PBE predicts that Hf3Si8Ta5 (Pm) has a cell volume per atom of 16.1 A^3/atom.
optB86b-vdW predicts that L12 scandium trialuminide (Pm-3m) (remark: doubtful) has a Fermi velocity averaged over the Fermi surface of 7.402 10⁵ m/s.
PBEsol predicts that AuCuO2Rb6 (P-6m2) (remark: doubtful) has a mh* (harmonic average over directions) of 4.073 mₑ.
PBE gives Au2In3Sb (R3m) (+1% (0001) biaxial strain) a theoretical band gap of 0.00 eV.
HSE03 gives NaMnO2 (P-1) (+1% uniaxial strain along [001]) a maximum spin magnetic moment on a single atom of 3.301 Bohr magnetons. As measured, unstrained NaMnO2 (P-1) has an ordered moment of 2.92 μB (for Mn, neutron powder diffraction).
LDA gives Al4GaInN6 (P3m1) a cell volume per atom of 11.2 A^3/atom.
PW91 predicts that germanium (Ia-3) (remark: doubtful: it includes the strain energy of another functional's geometry) has an energy with respect to the hexagonal diamond structure of 122.1 meV per atom.
revTPSS predicts that O6Si2Sn (C2) (-2.4% (001) biaxial strain) has a mh* (harmonic average over directions) of 3.034 mₑ, a strain-induced change in total energy of 4.580 meV per atom and a mean in-plane stress (negative in compression) of -1.425 GPa.
MACE-MPA-0 (machine-learned potential) gives MnFe2Ni3 (P2/m) (+3% biaxial strain in the (001) plane) a cell volume per atom of 12.1 A^3/atom.
r2SCAN+rVV10 predicts that yttrium zirconate pyrochlore (-1.6% (001) biaxial strain) has a theoretical band gap of 3.22 eV.
PBEsol gives AlHfPdZr (F-43m) a density of 9.360 g cm⁻³, a nearest-neighbor distance averaged over all atoms of 2.853 angstrom, a cell length a of 6.589 angstrom and a mean bond length between the Pd site and its 8 nearest neighbours of 2.853 angstrom.
LDA predicts that thallium gallium diselenide (P-6m2) (remark: doubtful: it includes the strain energy of another functional's geometry) has a ΔEf of -0.31 eV per atom.